Simulation summary

GGA-PBEsol predicts that SiSe2 in P3121 (+0.5% biaxial strain in the (0001) plane) has a softest optical mode frequency at q = 0 (negative if unstable) of 30.36 cm⁻¹.
GGA-PBE gives Hf2FeCo3 in P63/mmc a mean atomic volume of 13.7 Å³/atom.
DFT-LDA predicts that cubic zinc scandium oxide ZnSc2O4 in Fd-3m has a mh* (harmonic average over directions) of 0.929 m_0.
r²SCAN+rVV10 predicts that trigonal AsB3Ga3N5 in P3m1 (at 2 GPa) has a mean atomic volume of 9.9 Å³/atom.
PET-OMat-S+D3(BJ) (machine-learned potential) gives I-AuBr in I41/amd (+1% biaxial strain in the (110) plane) a mean atomic volume of 28.2 Å³/atom. When unstrained AuBr (I41/amd) is measured, the volume is 27.85 Å³/atom (diffraction).
GGA-PBE gives a sheet of CrCl3 (on the lattice of CrBr3) an E_vac − E_CBM of 5.15 eV.
PET-OMat-S (machine-learned potential) predicts that orthorhombic AlBiGaP in Ima2 has an E_f of -0.10 eV/atom.
PBE+D3(BJ) predicts that triclinic Br3Cl5Zr2 in P1 (+1% biaxial strain in the (001) plane) has a cell length a of 6.372 Å, a lattice parameter b of 6.556 Å, a lattice constant c of 7.560 Å, a theoretical density of 3.324 g cm⁻³, a ⟨dNN⟩ of 2.446 Å and a shortest Zr–neighbor distance in the first coordination shell of 2.329 Å.
GGA-PBE gives a 2D slab of NbSeTe (+1% biaxial strain in its plane) an E_vac − EF of 4.88 eV.
GGA-PBE gives cubic CMg3Te in Pm-3m (+1.6% biaxial strain in the (001) plane) an elastic strain energy of 3.330 meV atom⁻¹ and a ⟨σ∥⟩ (tension positive) of 2.025 GPa.
optB88-vdW predicts that orthorhombic tin sulfide SnS in Imm2 (+1.2% biaxial strain in the (010) plane) (remark: doubtful) has a largest normal-mode wavenumber at the simulation cell's Brillouin-zone center of 104.6 cm⁻¹, an elastic strain energy of 2.797 meV atom⁻¹ and a ⟨σ∥⟩ (tension positive) of 1.237 GPa.
AM05 gives tetragonal tungsten boride W2B in I4/mcm (-3% biaxial strain in the (001) plane) a density of electronic states g(E) within roughly 0.2 eV on either side of the Fermi level of 0.555 states/eV per atom.
MACE-MPA-0 (machine-learned potential) gives orthorhombic C3N5Ta8 in Pmm2 (Pmm2 order with 46% unlike pairs) a softest optical mode frequency at q = 0 (negative if unstable) of -85.23 cm⁻¹.
GGA-PBE gives trigonal rubidium gold oxide RbAu3O2 in P-3m1 an elastic modulus C44 of 0.93 GPa.
PBE+D3(BJ) gives trigonal HfS2Se2Sn in P3m1 (-3.6% biaxial strain in the (0001) plane, other dimensions held) an elastic strain energy of 32.51 meV atom⁻¹ and a ⟨σ∥⟩ (tension positive) of -6.508 GPa.
MACE-MPA-0+D3(BJ) (machine-learned potential) predicts that monoclinic O8Si2SnTi in C2 (remark: without LO-TO splitting) has a highest Γ-point phonon frequency of 1026 cm⁻¹.
GGA-PBEsol predicts that tetragonal vanadium niobium oxide VNbO4 in I-4m2 (spins ferromagnetic) has a net magnetization of 0.30 μB per atom.
GGA-PBE predicts that SnSi3Ge4 in P1 (Cm order with 42% unlike pairs) has a calculated energy band gap of 0.00 eV.
PET-MAD-S 1.6 (machine-learned potential) predicts that hexagonal hafnium zirconium nitride HfZrN2 in P-6m2 has an E_f of -1.95 eV/atom.
rev-vdW-DF2 gives monoclinic AsMnTe3 in C2/m a mean atomic volume of 27.3 Å³/atom.
GGA-PBEsol gives orthorhombic lutetium iron cobalt carbide Lu2FeCoC2 in Pmmm (remark: without LO-TO splitting) a highest Γ-point phonon frequency of 872 cm⁻¹.
rVV10 predicts that KO3Br in R3m (+1.5% shear strain between [0001] and [11-20]) has a mh* (harmonic average over directions) of 1.388 m_0.
GGA-PBE gives tetragonal hafnium zirconium oxide Hf3ZrO8 in P-42m (+1% biaxial strain in the (001) plane) an elastic strain energy of 3.859 meV atom⁻¹ and a ⟨σ∥⟩ (tension positive) of 5.412 GPa.
MACE-MPA-0 (machine-learned potential) predicts that orthorhombic BC2P in P2221 has a mean atomic volume of 8.3 Å³/atom.